Computed values

rev-vdW-DF2 gives PbCd2Se3 (Imm2) a formation enthalpy of -0.46 eV per atom.

PET-OMat-S (machine-learned potential) predicts that Ba2SiTe4 (P21/m) has a formation enthalpy of -1.07 eV per atom.

PBEsol predicts that VTa4NbC6 (P-3m1) has a formation enthalpy of -0.64 eV per atom.

PBEsol predicts that LaBiO2S (P21/m) has a formation enthalpy of -2.07 eV per atom.

PET-OMAD-S (machine-learned potential) predicts that ScGaAlN3 (Imm2) has a formation enthalpy of -1.15 eV per atom.

In experiments on HfSiO4 (I41/amd), the formation enthalpy is -2050 kJ/mol, or -3.542 eV/atom (powder, 298 K, drop solution calorimetry). PBEsol predicts that hafnium silicate (F-43m) has a formation enthalpy of -3.10 eV per atom.

r2SCAN predicts that Si4GeSn3 (Cmm2) has a formation enthalpy of 0.14 eV per atom.

As measured, InTe (I4/mcm) has a formation enthalpy of -71.2 kJ/mol (298.15 K, direct synthesis in a calorimetric bomb). PET-OMAD-S (machine-learned potential) predicts that TlSe-type indium monotelluride has a formation enthalpy of -0.26 eV per atom.

LDA gives ZnCd3S4 (I-42m) (remark: doubtful: it includes the strain energy of another functional's geometry) a formation enthalpy of -0.72 eV per atom.

r2SCAN predicts that MgZr3C (Pm-3m) has a formation enthalpy of -0.44 eV per atom.

SCAN predicts that In2Si2O7 (C2/m) (remark: doubtful: it includes the strain energy of another functional's geometry) has a formation enthalpy of -2.56 eV per atom.

LAK gives ScNbS4 (P2/c) (remark: doubtful: it includes the strain energy of another functional's geometry) a formation enthalpy of -1.41 eV per atom.